Simulation summary

Task: estimate the DFT (PBEsol) result for Al2 Ru5 Ta2 Ti1 (P4/mmm).
Answer: average volume per atom 14.4 Å³ per atom

When Sc2 Te3 (Fddd) is measured, the volume is 29.41 Å³/atom (298 K, diffraction).
Q: What does PET-OMat-S+D3(BJ) (machine-learned potential) give for Sc2 Te3 (R-3c)?
A: The average volume per atom is 29.2 Å³ per atom.

Task: estimate the DFT (PBEsol) result for Cu1 Mo1 Rh2 (I4/mmm).
Answer: average volume per atom 13.4 Å³ per atom

Q: What does DFT (PBEsol) give for FeRhAl2 (P4/mmm)?
A: The average volume per atom is 12.3 Å³ per atom.

Task: estimate the r2SCAN meta-GGA result for Ga4 Nb1 O16 Ta3 (C2).
Answer: average volume per atom 10.7 Å³ per atom

Q: What does DFT-LDA give for Cl6 Nb1 Rb1 (R-3)?
A: The average volume per atom is 24.6 Å³ per atom.

As measured, ZnGeN2 (Pna21) has a volume of 11.40 Å³/atom (diffraction).
Task: estimate the DFT (PBEsol) result for beta-NaFeO2-type ZnGeN2.
Answer: average volume per atom 11.3 Å³ per atom

Q: What does PET-MAD-S 1.6 (machine-learned potential) give for Ba6 Bi1 Ga1 Sb1 (P-6)?
A: The average volume per atom is 42.8 Å³ per atom.

Task: estimate the DFT (PBEsol) result for Au1 In3 Zr4 (P4/mmm).
Answer: average volume per atom 20.6 Å³ per atom

Task: estimate the rVV10 result for ordered MoS1.5Te0.5 (Pmc21).
Answer: average volume per atom 20.6 Å³ per atom

Q: What does HSE06 hybrid DFT give for Zn2AlGa3Se8 (R-3m)?
A: The average volume per atom is 21.7 Å³ per atom.

Task: estimate the r²SCAN+D3(BJ) result for Mo1 Se2 Te2 W1 (C2/m).
Answer: average volume per atom 22.9 Å³ per atom

Task: estimate the BEEF-vdW result for Cl6 In1 Tl1 (C2).
Answer: average volume per atom 30.1 Å³ per atom

Task: estimate the r2SCAN meta-GGA result for Ba4SnSi3Ge4 (P1).
Answer: average volume per atom 28.1 Å³ per atom

Q: What does r2SCAN meta-GGA give for Pd1 Ta6 V2 (Immm)?
A: The average volume per atom is 16.6 Å³ per atom.

Q: What does r2SCAN meta-GGA give for C1 Sc2 Sn2 Y2 (I4/mmm)?
A: The average volume per atom is 23.1 Å³ per atom.

Q: What does r2SCAN meta-GGA give for As1 Ba3 Bi1 S8 (P3m1)?
A: The average volume per atom is 28.6 Å³ per atom.

Task: estimate the PET-OMat-S (machine-learned potential) result for Sc2 Se1 (I4/mmm).
Answer: average volume per atom 19.6 Å³ per atom

Q: What does SevenNet-l3i5 (machine-learned potential) give for Li3 Mn1 Pt4 Sn4 (P-43m) (remark: not the ground state)?
A: The average volume per atom is 20.0 Å³ per atom.

Task: estimate the DFT-LDA result for Ag4 Mg1 S8 Si2 Zn1 (Amm2).
Answer: average volume per atom 20.0 Å³ per atom

Task: estimate the r2SCAN meta-GGA result for Ga2 Ge1 O5 (Cmcm).
Answer: average volume per atom 10.7 Å³ per atom

Task: estimate the DFT (PBEsol) result for B2 C1 Ce1 Co1 Ir1 (F222).
Answer: average volume per atom 11.6 Å³ per atom

Q: What does PET-OMat-S (machine-learned potential) give for HfV8MoW2 (P3m1)?
A: The average volume per atom is 14.8 Å³ per atom.

Task: estimate the DFT (PBEsol) result for La1 O8 Sc2 Y1 (Cm).
Answer: average volume per atom 12.2 Å³ per atom